Calculated properties

GGA-PBEsol run on tetragonal RhCuAl4 (I422, #97) finished: lattice constant a = 5.991 Å, lattice constant c = 5.003 Å, density = 5.074 g/cm³, mean distance to the nearest neighbour = 2.544 Å, shortest distance from Al to its first shell of neighbours = 2.566 Å, longest distance from Al to its first shell of neighbours = 3.182 Å
GGA-PBEsol run on tetragonal Pb2ZrRuO6 (P4mm, #99), at p = 8 GPa finished: density of states within about 0.2 eV of the Fermi level = 0.435 states/eV per atom, enthalpy relative to the Fm-3m structure = 28.49 meV/atom
DFT-LDA run on NaCl-type LiH, -2% uniaxial strain parallel to [111] finished: energy relative to the unstrained cell = 1.215 meV/atom, uniaxial stress, positive in tension = -2.187 GPa
GGA-PBE run on orthorhombic InGaAsBi (Pmm2, #25), at the lattice parameters of InGaAsSb finished: mean distance to the nearest neighbour = 2.611 Å, mean distance from the Bi site to its 4 nearest neighbours = 2.776 Å
GFN1-xTB (tight binding) run on trigonal PbSi7C8 (P3m1, #156), +0.75% uniaxial strain parallel to [0001] finished: energy relative to the unstrained cell = 0.796 meV/atom, uniaxial stress, positive in tension = 2.852 GPa
DFT-LDA run on monoclinic Ni3Al4 (C2/m, #12) finished: density of states within about 0.2 eV of the Fermi level = 0.502 states/eV per atom
GGA-PBEsol run on monoclinic ordered Hf0.25Zr0.5Ti0.25O2 (P2, #3), under +1.5% shear between [010] and [001] finished: energy relative to the unstrained cell = 0.414 meV/atom, shear stress = 0.656 GPa
GFN1-xTB (tight binding) run on wurtzite InAs finished: shear modulus (Hill average) = 14.68 GPa, Young's modulus (Hill average) = 40.31 GPa, elastic constant C11 = 73.50 GPa, elastic constant C12 = 44.45 GPa, elastic constant C13 = 37.87 GPa, elastic constant C33 = 90.94 GPa; vs expt.: InAs (F-43m): shear modulus = 28 GPa, Young's modulus = 74 GPa
GGA-PBEsol run on pyrite-type RuS2, -0.75% isotropic strain within the (001) plane finished: volume = 14.3 Å³ per atom; vs expt.: unstrained RuS2 (Pa-3): volume = 14.72 Å³/atom (diffraction)
SevenNet-0 (machine-learned potential) run on tetragonal ordered Mg0.625Cd0.375S (P-4, #81), +1% uniaxial strain parallel to [100] finished: volume = 24.3 Å³ per atom
HSE06 hybrid DFT run on tetragonal Ba2SrTi3O9 (P4/mmm, #123), +1% uniaxial strain parallel to [001] finished: theoretical smallest direct gap = 3.317 eV
GGA-PBE run on orthorhombic SiC (Imm2, #44), -4.5% isotropic strain within the (001) plane finished: volume = 10.3 Å³ per atom; vs expt.: unstrained SiC (27-layer polytype, R3m): volume = 10.34 Å³/atom (diffraction)
GGA-PBEsol run on Sn3PbO4, isolated sheet finished: theoretical smallest direct gap = 2.843 eV
GLLB-SC run on HfZrSeS3O2, isolated sheet finished: electron effective mass = 0.87 electron masses
rev-vdW-DF2+U run on hexagonal perovskite RbNiCl3 (remark: doubtful) finished: electron effective mass = 6.00 electron masses
PW91 run on orthorhombic NbMo3Se8 (Pmm2, #25), -1.5% uniaxial strain parallel to [001] finished: density of states within about 0.4 eV of the Fermi level = 0.275 states/eV per atom